tetragonal Hg4Cu4As3P (I4mm) by PET-OMAD-S (machine-learned potential) → volume 18 A^3/atom
cubic TiNbVW (F-43m) by HSE06 → volume 16 A^3/atom
zircon-type scandium orthovanadate (I41/amd) by PBEsol (remark: without LO-TO splitting) → top zone-centre optical mode 923 cm-1 [lab value: highest zone-centre phonon = 914.2 cm⁻¹ (powder, Raman)]
hexagonal Zr4B2TeSe (P-6m2), constrained to the Zr4C2TeSe lattice by HSE06 → DOS near EF (about ±0.2 eV) 0.388 states/eV per atom
monoclinic Nb3SeTe8 (C2/m) by r²SCAN+D3(BJ) → volume 28 A^3/atom
cubic ZrRuRhGa (F-43m) by PBEsol → Voigt-Reuss-Hill Poisson ratio ν_VRH 0.303, longitudinal sound velocity vl (polycrystalline) 5.802 km/s, polycrystalline shear wave velocity 3.083 km/s, θD^el 414.9 K
CsRb2BiF6 (R3), +0.5% biaxial strain in the (0001) plane by r2SCAN → εs 6
orthorhombic HfTiCoNi (Amm2) by r²SCAN+rVV10 → volume 14 A^3/atom
tetragonal Mn2CoAl3 (P4/mmm) by PBEsol → polycrystalline shear wave velocity 4.131 km/s, θD^el 591.6 K
Ti2Rh (I4/mmm), -1% biaxial strain in the (100) plane by r2SCAN → DOS near EF (about ±0.2 eV) 0.434 states/eV per atom, mean Fermi speed 4.315 10⁵ m/s, total energy per atom referenced to zero strain 3.120 meV per atom, mean biaxial stress (tension positive) -3.225 GPa
tetragonal CsNa2CuO2 (I4/mmm) by TASK → CBM effective mass 0.68 mₑ
hexagonal PtSn, +0.75% (0001) biaxial strain by PET-OMat-S (machine-learned potential) → volume 21 A^3/atom [lab value: unstrained PtSn (P63/mmc): volume = 19.81 Å³/atom (diffraction)]
rutile SnO2 (P42/mnm), -0.75% biaxial strain in the (100) plane by QSGW → computed minimum direct band gap 4.044 eV [lab value: unstrained SnO2 (rutile, P42/mnm): band gap = 3.7 eV]
Al4TeSeS2Br4 (P1) by r²SCAN+D4 (remark: doubtful) → CBM effective mass 0.48 mₑ
tetragonal Ga4PAs2Sb (P-4m2) by WC → heat of formation -0.3 eV/atom
triclinic Ge4RuP4 (P1), ε_biax = +3% in the (001) plane, all other strains zero by r2SCAN → lowest zone-center optical phonon frequency (negative if imaginary) 134.9 cm-1
orthorhombic Mg4SnSe5 (Immm) by PET-OMAD-S (machine-learned potential) → heat of formation -1.1 eV/atom
BBr3 (P63/m), at 2 GPa by PET-OMAD-S+D3(BJ) (machine-learned potential) → volume 24 A^3/atom [lab value: BBr3 (P63/m) at ambient pressure: volume = 30.65 Å³/atom (diffraction)]
trigonal MgHg5S2Te4 (P3m1) by r2SCAN → unit-cell parameter a 4.488 Å, unit-cell parameter c 21.95 Å, mass per unit volume 6.949 g/cm^3, average distance from each atom to its closest neighbor 2.709 Å
orthorhombic Ge3Si7 (Imm2), +1% [010] uniaxial strain, lateral dimensions fixed by PBEsol → lowest zone-center optical phonon frequency (negative if imaginary) 76.65 cm-1
rhombohedral CsRbSrSe2O8 (R3m) by MS1 → CBM effective mass 0.54 mₑ
Ta3W2Cu (P4/mmm) by SevenNet-l3i5 (machine-learned potential) → elastic modulus C44 69.28 GPa, Voigt-Reuss-Hill Poisson ratio ν_VRH 0.385, longitudinal sound velocity vl (polycrystalline) 4.236 km/s, polycrystalline shear wave velocity 1.829 km/s, θD^el 242.0 K
monoclinic RuGe2 (C2/m), uniaxial [100] strain of +1% by LDA (VWN) → computed bandgap 0.0 eV
rhombohedral CuAl2Ga3O8 (R3m) by r2SCAN → maximum zone-centre vibrational frequency of the computational cell 747.1 cm-1, energy of mixing ΔE_mix (reference states: CuGa5O8 and CuAl5O8, both in space group F-43m) 32.95 meV per atom
tetragonal InAl2P2As (I-4m2), uniaxial [110] strain of -3.6% by GFN1-xTB (tight binding) → total energy per atom referenced to zero strain 4.995 meV per atom, uniaxial stress (tension positive) -1.856 GPa
monoclinic Ba2AgAuSb2 (Pc) by r2SCAN → unit-cell parameter a 6.759 Å, lattice constant b 6.762 Å, unit-cell parameter c 8.978 Å, mass per unit volume 7.187 g/cm^3, average distance from each atom to its closest neighbor 3.050 Å, conventional unit cell angle β 112.1 °
orthorhombic Sc2NiSb (Amm2) by LDA → heat of formation -0.7 eV/atom
Cu3Al5 (Fmm2) by HISS → DOS near EF (about ±0.2 eV) 0.234 states/eV per atom
rhombohedral BeCd4S2Se3 (R3m) by r2SCAN → heat of formation -0.7 eV/atom
α′-digallium trisulfide (Cc), ε_biax = +2.4% in the (001) plane, all other strains zero by SCAN+rVV10 → computed minimum direct band gap 2.207 eV [lab value: unstrained Ga2S3 (Cc): band gap = 3.2 eV]
orthorhombic InAlPAs (Pmm2), -3.6% (010) biaxial strain by BEEF-vdW → volume 24 A^3/atom
SrAlGa4 (P6/mmm) by HSE06 (remark: without LO-TO splitting) → top zone-centre optical mode 195 cm-1